| Formula | Symmetry | Case | Functional | Remark | Result | experimental value |
|---|---|---|---|---|---|---|
| MgHg3STe3 | R3m | - | PET-OMat-S (machine-learned potential) | without LO-TO splitting | top optical phonon 256 cm⁻¹ | - |
| SrCaPt6In4 | P6/mmm | - | PET-MAD-S 1.6 (machine-learned potential) | - | bulk modulus 114 GPa | - |
| BaAgNiAl5 | C2/m | -0.75% uniaxial strain along [010] | optPBE-vdW | - | density of states within about 0.4 eV of the Fermi level 0.328 states/eV per atom | - |
| NbPt7 | Fm-3m | - | AM05 | - | density of states within about 0.2 eV of the Fermi level 0.949 states/eV per atom | - |
| Ca4Bi2O | I4/mmm | +4.5% biaxial strain in the (100) plane | HSE06 hybrid DFT | - | lattice constant c 17.30 Å; density 4.952 g/cm³; mean distance to the nearest neighbour 2.784 Å; shortest distance from Ca to its first shell of neighbours 2.323 Å; longest distance from Ca to its first shell of neighbours 2.835 Å; strain normal to the (100) plane -2.063 % | unstrained Ca4Bi2O (I4/mmm): c = 16.505 Å |
| Sn2MgO3 | Pmn2_1 | (001) biaxial strain, ε = +1% | r2SCAN meta-GGA | - | computed smallest direct gap 1.833 eV | - |
| CaCo2AsP | I4mm | - | LDA+SOC | - | computed band gap 0.0 eV | - |
| Co2Cu5Ni5 | C2/m | - | HSE06 hybrid DFT | - | spin polarisation near the Fermi level -17.21 %; largest spin moment on one atom 2.224 μB | - |
| TaRu5Si4 | P4/mmm | - | r2SCAN+SOC | doubtful: it includes the strain energy of another functional's geometry | energy of formation -0.6 eV per atom | - |
| Ag5PdAl9 | R3 | +2.4% biaxial strain in the (10-10) plane | r2SCAN meta-GGA | - | density of states within about 0.4 eV of the Fermi level 0.267 states/eV per atom; energy relative to the unstrained cell 10.22 meV/atom; mean in-plane stress, positive in tension 3.674 GPa | - |
| Cs2TlGaCl6 | P4/mmm | in the unit cell of Cs2TlInCl6 | DFT (PBEsol) | - | density of states within about 0.2 eV of the Fermi level 0.196 states/eV per atom | - |
| MnTiVO4 | Cm | - | HSE06 hybrid DFT | - | net moment 0.4 μB per atom | - |
| Ag7Al | Fmmm | [010], [100] shear strain component = +1.5% | SG4 | - | computed band gap 0.0 eV | - |
| Y2InGaAl3N7 | Cm | - | r2SCANh | - | computed band gap 2.8 eV | - |
| Hf3B2N | P-3m1 | +1.2% uniaxial strain along [0001] | r2SCAN meta-GGA | - | density of states within about 0.2 eV of the Fermi level 0.272 states/eV per atom; energy relative to the unstrained cell 1.864 meV/atom; uniaxial stress, positive in tension 3.551 GPa | - |
| Zr4Ti2NbBi | Amm2 | - | vdW-DF | - | density of states within about 0.2 eV of the Fermi level 1.129 states/eV per atom | - |
| triplatinum tetroxide (Pt3O4) | Pm-3n | -1% uniaxial strain parallel to [001] | SG4 | doubtful | density of states within about 0.4 eV of the Fermi level 0.656 states/eV per atom | - |
| chromium phosphorus tetrasulfide (CrPS4) | - | two-dimensional crystal | DFT (PBEsol) | - | largest spin moment on one atom 2.607 μB | - |
| TiNi2Ga | P4/mmm | under biaxial strain of +1.6% in the (001) plane, other dimensions fixed | MS1 | - | computed band gap 0.0 eV | - |
| MnB | I41/amd | - | AM05 | doubtful: it includes the strain energy of another functional's geometry | energy of formation -0.5 eV per atom | MnB (Pnma): formation enthalpy -75.3 kJ/mol, or -0.39 eV/atom (298 K) |
| MoCo3 | P4/mmm | - | DFT (PBEsol) | - | spin polarisation near the Fermi level -38.65 %; largest spin moment on one atom 1.729 μB | - |
| TiRu3CN3 | P3m1 | in the unit cell of TiNb3CN3 | rSCAN | - | density of states within about 0.2 eV of the Fermi level 0.772 states/eV per atom | - |
| ordered FeAl1.5Ga0.5 | C2 | - | TPSS | - | energy of formation -0.3 eV per atom | - |
| ordered Mg0.5Cd0.5Te | Amm2 | - | LAK | - | onset of strong absorption (10 per μm) 2.872 eV; reflectance at 589 nm 22.61 %; refractive index at 589 nm 2.806; extinction coefficient at 589 nm 0.136; refractive index at 193 nm 1.694; extinction coefficient at 193 nm 2.460 | - |
| RhAl2 | Fm-3m | - | r2SCAN meta-GGA | - | density of states within about 0.2 eV of the Fermi level 0.453 states/eV per atom; mean Fermi velocity 8.431 10⁵ m/s; shear modulus (Hill average) 40.54 GPa; Young's modulus (Hill average) 110.6 GPa; elastic constant C11 185.9 GPa; elastic constant C12 110.6 GPa | - |
| LiSiNO | Pmmn | - | RPA@r2SCAN | doubtful: it includes the strain energy of another functional's geometry | energy of formation -1.8 eV per atom | - |
| Ni3AuCu2Sn2 | Amm2 | - | BEEF-vdW | - | density of states within about 0.2 eV of the Fermi level 0.545 states/eV per atom | - |
| 4H-zinc monosulfide | - | (11-20) biaxial strain, ε = +0.5% | G0W0+BSE | - | reflectance at 589 nm 19.20 %; refractive index at 589 nm 2.560 | unstrained ZnS (sphalerite, F-43m): refractive index 2.368 (visible) |
| Au3POSe3 | Cm | - | rMGGAC | - | density of states within about 0.2 eV of the Fermi level 0.024 states/eV per atom | - |
| YHf2Co3 | P4/mmm | - | DFT (PBEsol) | - | volume 16 Å³ per atom | - |
| Zr8Rh2FeNi | P4212 | -2.25% biaxial strain in the (001) plane | SG4 | - | density of states within about 0.4 eV of the Fermi level 1.108 states/eV per atom | - |
| CoRu2Sb | Fm-3m | (111) biaxial strain, ε = +2% | rVV10 | - | density of states within about 0.2 eV of the Fermi level 1.077 states/eV per atom; mean Fermi velocity 2.103 10⁵ m/s; spin polarisation near the Fermi level -23.96 %; largest spin moment on one atom 1.815 μB; magnetocrystalline anisotropy (positive for an easy axis) -0.047 meV/atom; magnetocrystalline anisotropy per volume (positive for an easy axis) -0.491 MJ/m³ | - |